First-principles data

At the PBEsol+SOC level, Zr₂CoPtCu₂In₂ (space group No. 115) shows a calculated energy band gap of 0.00 eV.
At the vdW-DF2 level, SiSb4Se7 (space group P-3m1) shows a calculated energy band gap of 0.28 eV.
According to DFT (LDA), FeMn₂Ni (space group No. 10) (remark: doubtful) has a calculated energy band gap of 0.00 eV.
At the HSE06+D3(BJ) level, ZrSHCl (space group No. 160) shows a calculated energy band gap of 3.04 eV.
According to PBEsol+DMFT, Zr₃RuSi₃ (space group No. 12) has a calculated energy band gap of 0.00 eV.
According to HSE06+D3(BJ), Ti₂Pt₃S₃Se₇ (space group No. 156) (applied [11-20]–[1-100] shear of +3.6%) has a calculated energy band gap of 0.00 eV.
At the hybrid DFT (HSE06) level, Ru₈Ni (space group No. 139) shows a calculated energy band gap of 0.00 eV.
According to hybrid DFT (HSE06), Ba₃SnTe₃S (space group No. 8) has a calculated energy band gap of 1.78 eV.
According to revTPSS, Ca2Ag2Bi2Se3S3 (space group Pm) has a calculated energy band gap of 1.37 eV.
According to hybrid DFT (HSE06), MoB3 (space group R-3m) has a calculated energy band gap of 0.00 eV.
At the GW (G0W0 from HSE06) level, HfTeSe₄ (space group No. 12) shows a calculated energy band gap of 1.15 eV.
According to QSGW, CaBi₂GeO₆ (space group No. 146) (using the CaBi₂NbO₆ cell parameters) has a calculated energy band gap of 4.65 eV.
At the DFT (r2SCAN) level, La₆In₂C (space group No. 225) (at p = 1.5 GPa) shows a calculated energy band gap of 0.00 eV.
According to DFT (PBEsol), Cd5SeTe4 (space group I-4m2) has a calculated energy band gap of 0.54 eV. Experiment gives Cd5SeTe4 (alloy, F-43m) a band gap of 1.43 eV (photoluminescence).
At the hybrid DFT (HSE06) level, Cd2Zn2Se3Te (space group C2) (+0.5% biaxial strain in the (001) plane) shows a calculated energy band gap of 1.68 eV.
According to hybrid DFT (HSE06), Cs₃AgH₄ (space group No. 44) has a calculated energy band gap of 3.14 eV.
According to DFT (r2SCAN), α-GeSe (space group Pnma) (+1.5% uniaxial strain along [010], other dimensions held) has a calculated energy band gap of 1.19 eV. Experimentally, unstrained GeSe (orthorhombic, Pnma) has a band gap of 1.1 eV (indirect).
At the hybrid DFT (HSE06) level, CoNi₄Cu₃ (space group No. 65) (remark: doubtful: it relaxed to a cell whose proportions differ from the given one's by over 8%) shows a calculated energy band gap of 0.00 eV.
According to evGW0@r2SCAN, InAl4PSb4 (space group I-4) (at 1 GPa) has a calculated energy band gap of 1.78 eV.
According to GW (G0W0 from r2SCAN), SrGeBr6 (space group Fm-3m) has a calculated energy band gap of 2.70 eV.
At the ωB97X level, Sr2Ti3O8 (space group C2/m) shows a calculated energy band gap of 9.51 eV.
At the rev-vdW-DF2 level, C₈H₆O₄S₂W (space group No. 2) (at p = 1 GPa) shows a calculated energy band gap of 1.80 eV.
At the B1WC level, C₆H₁₄Cl₄CoAs₂ (space group No. 14) shows a calculated energy band gap of 3.74 eV.
According to TASK, Al₂SnO₅ (space group No. 58) has a calculated energy band gap of 4.53 eV.